First-principles data

Q: What does r2SCAN+D3 give for BiICl2 (space group #62)?
A: The mean electron effective mass is 0.69 electron masses.

Measurements on Al2O3 (corundum, R-3c) find a highest zone-centre phonon of 751 cm⁻¹ (ceramic, Raman backscattering).
Q: What does r2SCAN give for Al2O3 (aluminum oxide) (space group #36) (remark: without LO-TO splitting)?
A: The highest zone-center phonon frequency is 921 cm⁻¹.

Q: What does r2SCAN+rVV10 give for CuAlI4 (space group I-4)?
A: The density is 4.68 g/cm³, the energy above competing phases is -24 meV/atom and the cohesive energy is 2.86 eV/atom.

Q: What does r2SCAN give for CaPtZn2Ge (space group #107)?
A: The share of sunlight that a flat surface absorbs is 40 %, the plasmonic quality −ε1/ε2 at 633 nm is 0.19, the reflectance at 633 nm is 56 %, the transmittance of daylight through a film 10 nm thick is 25 % and the contrast of the reflectance between polarisations at 633 nm is 18 points.

Q: What does r2SCAN+rVV10 give for AgGeBSe4 (space group #82)?
A: The net magnetic moment is 0.0 μB per atom.

Q: What does r2SCAN give for LiSr(CO3)F (space group #174)?
A: The net magnetic moment is 0.0 μB per atom.

Q: What does HSE06 give for BaGeTeO6 (space group #149)?
A: The calculated least direct gap is 5.19 eV.

Task: estimate the r2SCAN+D4 result for As3PS6 (space group P1) (remark: without LO-TO splitting).
Answer: highest zone-center phonon frequency 468 cm⁻¹

Q: What does r2SCAN+rVV10 give for ScI3Cl6 (space group #148)?
A: The calculated band gap is 2.0 eV.

Q: What does r2SCAN give for ScCuSi (space group #51)?
A: The volume is 16 Å³ per atom.

As measured, Ca5Al2Sb6 (Pbam) has an optical gap of 0.65 eV (Ca5Ga2As6 type, optical absorption).
Task: estimate the HSE06 result for Ca5Al2Sb6 (space group #55).
Answer: calculated band gap 0.6 eV

Q: What does r2SCAN+rVV10 give for CsSb4O6Br (space group #191)?
A: The net magnetic moment is 0.0 μB per atom.

Q: What does DD-r2SCANH with spin-orbit coupling give for GaGeSiAs (space group #160)?
A: The excess of the least direct gap over the band gap by DD-r2SCANH is 0.00 eV.

Task: estimate the r2SCAN result for Ti2SnO5 (space group #59).
Answer: mean electron effective mass 1.42 electron masses

Task: estimate the r2SCAN+rVV10, from the optical spectrum result for CsRe2P2 (space group #139).
Answer: plasma energy of the free electrons 4.12 eV

Task: estimate the isotropic Eliashberg theory in r2SCAN result for SrRh2BP (space group #129).
Answer: superconducting temperature by isotropic Eliashberg theory 1.9 K

Q: What does HSE06 give for Cs2LaIO6 (space group #225)?
A: The net magnetic moment is 0.0 μB per atom.

Q: What does r2SCAN give for CdAlBO4 (space group #82)?
A: The static dielectric constant is 8.

Task: estimate the AMSET in r2SCAN result for Mg3P2 (magnesium phosphide) (space group #164) (temperature: 300, carriers: holes, doping: 19).
Answer: mobility of holes at 300 K by AMSET 64 cm²/(V s), Seebeck coefficient with 10¹⁹ holes per cm³ at 300 K by AMSET 222 μV/K and peak power factor with holes at 300 K by AMSET 8.6 μW/(cm K²)

Task: estimate the r2SCAN+rVV10 result for Sb2O2(CO3) (space group #20).
Answer: volume 12 Å³ per atom

Task: estimate the G0W0@r2SCAN result for BaSnTeS (space group #99) (start: r²SCAN).
Answer: least direct gap by G0W0 from r2SCAN 1.03 eV and excess of the least direct gap over the band gap by G0W0 from r2SCAN 0.08 eV

Experiment gives ScS (Fm-3m) a resistivity of 20 μΩ cm (300 K).
Task: estimate the PBEsol result for rock-salt scandium monosulfide.
Answer: resistivity at 300 K 26 μΩ cm

Task: estimate the r2SCAN result for Sm2MoSiO8 (space group #2) (non-spin-polarized).
Answer: volume 12 Å³ per atom

Task: estimate the the Bethe-Salpeter equation (on r2SCAN's bands, from G0W0's gap) result for LiGaCl4 (lithium tetrachlorogallate) (space group #14) (gap: G0W0).
Answer: calculated photon energy of the first bright exciton (counted from G0W0's gap) 6.34 eV